Simulation summary

[MACE-MPA-0 (machine-learned potential)] monoclinic Ni2PtFe2 (space group Cm), +1.5% (001) biaxial strain: volume per atom = 12.6 Å3/atom
[MACE-MPA-0 (machine-learned potential)] cubic ordered Zr0.25Ti0.75N (space group Pm-3m), under uniaxial strain of +1% in the [001] direction: volume per atom = 10.5 Å3/atom
[PBEsol] rhombohedral InNiAg2Au (space group R3m): volume per atom = 16.5 Å3/atom
[PET-MAD-S 1.6 (machine-learned potential)] WMoO6 (space group P21): volume per atom = 13.7 Å3/atom
[PBE] Mn4Ga6Al7Ge4 (space group F-43m): volume per atom = 15.9 Å3/atom
[PBE] orthorhombic Ta2Ba2O7 (space group Imma), +2.25% (010) biaxial strain: volume per atom = 15.5 Å3/atom
[MACE-MPA-0 (machine-learned potential)] hexagonal MoTiN2 (space group P63/mmc), +1% (0001) biaxial strain: volume per atom = 10.0 Å3/atom
[PBE+U] hexagonal Mn12Gd2As3P4 (space group P-6): volume per atom = 13.8 Å3/atom
[PBEsol] orthorhombic MgNa2SiO4 (space group C2221): volume per atom = 12.9 Å3/atom [experimental value: MgNa2SiO4 (Pc): volume = 12.65 Å³/atom (diffraction)]
[PBEsol] tetragonal NbVCN (space group P4/mmm): volume per atom = 9.8 Å3/atom
[PBE+U] tetragonal Mn2SrBa2O7 (space group I4/mmm): volume per atom = 13.8 Å3/atom
[CHGNet 0.3.0 (machine-learned potential)] tetragonal HfCdAs2O8 (space group I-4m2): volume per atom = 12.6 Å3/atom
[PBEsol] BiPFe2O6 (space group R3m), no spin: volume per atom = 12.0 Å3/atom
[MACE-MPA-0 (machine-learned potential)] tetragonal calcium titanate (space group P4mm): volume per atom = 13.1 Å3/atom [experimental value: CaTiO3 (Pnma): volume = 11.17 Å³/atom (diffraction)]
[r²SCAN+D3(BJ)] rhombohedral ordered In0.4Al0.6Sb (space group R3m): volume per atom = 31.2 Å3/atom
[PBEsol] MgS (space group P63mc): volume per atom = 22.5 Å3/atom [experimental value: MgS (Fm-3m): volume = 17.61 Å³/atom (diffraction)]
[PET-OMat-S+D3(BJ) (machine-learned potential)] tetragonal Bi2YO4Cl (space group P4/mmm): volume per atom = 16.6 Å3/atom [experimental value: volume = 16.46 Å³/atom (diffraction)]
[PBE+D3(BJ)] orthorhombic AuAgLi3Br5 (space group Imm2): volume per atom = 21.4 Å3/atom
[LDA] K2LiVS4 (space group Fddd), +1% biaxial strain in the (001) plane: volume per atom = 23.4 Å3/atom
[PBEsol] orthorhombic Sn2ScAuO6 (space group Pmm2), pressure: 2.5 GPa: volume per atom = 13.1 Å3/atom
[r²SCAN+D3(BJ)] WMo3S8 (space group Pmm2): volume per atom = 17.9 Å3/atom
[GFN1-xTB (tight binding)] orthorhombic Mo3NbS8 (space group Pmm2), under uniaxial strain of +1.5% in the [001] direction (remark: doubtful: it relaxed to a cell whose proportions differ from the given one's by over 8%): volume per atom = 17.5 Å3/atom
[PBEsol] orthorhombic SnGe2SiO8 (space group Immm), under uniaxial strain of +1.5% in the [001] direction: volume per atom = 9.9 Å3/atom
[MACE-MPA-0 (machine-learned potential)] tetragonal W2SeO9 (space group P4/mmm), pressure: 1.5 GPa: volume per atom = 13.8 Å3/atom